Simulation summary

Pt2Si (I4/mmm), no spin by r2SCAN -> density ρ 14.99 g/cm3, cohesive energy 6.11 eV per atom, total DOS at the Fermi energy 0.235 per eV per atom [measured: Pt2Si (I4/mmm): density 16.268 g/cm³ (X-ray)]
anatase TiO2 (I41/amd) by r2SCAN -> volume per atom 11.4 A^3/atom [measured: volume 11.36 Å³/atom (diffraction)]
Mg2Al2Se3S2 (P-3m1) by r²SCAN+rVV10 -> exfoliation energy normalised by in-plane area 14.5 meV/Å², ionisation energy of a free-standing layer 5.07 eV, 2D magnetization M_2D of a freestanding layer 0 μB per nm², calculated minimum vertical gap of the isolated monolayer minus its band gap 0.10 eV, calculated ΔE_g (free-standing 1L − bulk) 0.09 eV
Fe2Mo2O5F3 (Amm2) by r²SCAN+U -> magnetization M 0.00 μ_B/atom
GeS2Sn (Cm, #8) by r²SCAN+rVV10 -> volume per atom 23.0 A^3/atom
diarsenic trioxide (Fdd2, #43), gap: HSE06, wavelength: 589, thickness: 500 by an independent-particle absorption spectrum (r²SCAN+rVV10, shifted to HSE06's gap) -> calculated energy of the absorption threshold above the fundamental gap 0.30 eV, variation of the optical absorption onset with polarisation 0.16 eV, α at λ = 589 nm 0.00 per μm, photovoltaic efficiency limit for an absorber thickness of 500 nm 0.0 %, refractive index n (λ = 589 nm) 1.87, birefringence Δn at 589 nm 0.113 [measured: As2O3 (claudetite, P21/c): size of the birefringence 0.14 (greatest minus least index); As2O3 (phase not stated): refractive index 1.755 (at 589 nm, cation coordination 3, mean if anisotropic)]
AgCsF2 (I4/mcm, #140) by HSE06 -> calculated minimum direct energy gap 3.17 eV
inverse spinel FeMn2O4 (Imma, #74) by PBE+U -> magnetization M 0.00 μ_B/atom [measured: FeMn2O4 (spinel): saturation moment per atom 0.221 μB]
samarium(III) oxyiodide (P4/nmm, #129) by PBE (remark: 4f moments left out) -> magnetization M 0.00 μ_B/atom
FeO5S (P4/n, #85) by r2SCAN -> volume per atom 10.9 A^3/atom
BaGe3Pd (I4mm, #107) by PBE -> density ρ 6.89 g/cm3, decomposition energy ΔE_d (compound minus competing phases) -72 meV per atom, cohesive energy 3.94 eV per atom, total DOS at the Fermi energy 0.37 per eV per atom
Li2MnO2 (Immm, #71), j: 0.9, double counting: following, kelvin: 600 by PBEsol+DMFT at 600 K with J = 0.9 eV, paramagnetic -> DMFT bandgap E_g in the PM phase 0.7 eV, max. long-lived local moment m_z (DMFT, PM phase) 4.7 Bohr magnetons, maximum instantaneous local moment along a single axis (DMFT) 4.74 Bohr magnetons
B4LaRe4 (P42/n, #86) by PBE -> magnetization M 0.00 μ_B/atom
Ca4Eu2Mg3 (I4/mcm, #140) by PBE -> decomposition energy ΔE_d (compound minus competing phases) 42 meV per atom
CsIO6Pb (P312, #149) by r²SCAN+rVV10 -> volume per atom 19.0 A^3/atom
BaO6Ra2U (P21/c, #14) by HSE06 -> calculated band-gap energy 4.02 eV
La3Pt2Sn3 (P-62m) by r2SCAN -> formation energy from the elements -1.02 eV per atom
4H-strontium manganese trioxide (P63/mmc, #194) by r²SCAN+rVV10 -> formation energy from the elements -2.71 eV per atom
CrO6V3 (P1, #1), double counting: fixed, kelvin: 600 by PBEsol+DMFT at 600 K with a fixed double counting, paramagnetic -> max. long-lived local moment m_z (DMFT, PM phase) 2.9 Bohr magnetons, maximum instantaneous local moment along a single axis (DMFT) 3.04 Bohr magnetons
BiCrF8 (C2/c, #15) by r²SCAN+U -> density ρ 3.80 g/cm3, decomposition energy ΔE_d (compound minus competing phases) 73 meV per atom
iron diselenide (Pa-3, #205) by r2SCAN -> formation energy from the elements -0.27 eV per atom [measured: FeSe2 (Pnnm): formation enthalpy -109 kJ/mol (give or take 0.052, at 298 K)]
TlAgCdTe2 (I-4m2) by r²SCAN+rVV10 -> density ρ 7.66 g/cm3, decomposition energy ΔE_d (compound minus competing phases) 38 meV per atom, cohesive energy 2.69 eV per atom
MgNa2O2 (P-3m1, #164) by PBE -> magnetization M 0.00 μ_B/atom
As3Li5Mo (C2/m, #12) by r2SCAN -> magnetization M 0.00 μ_B/atom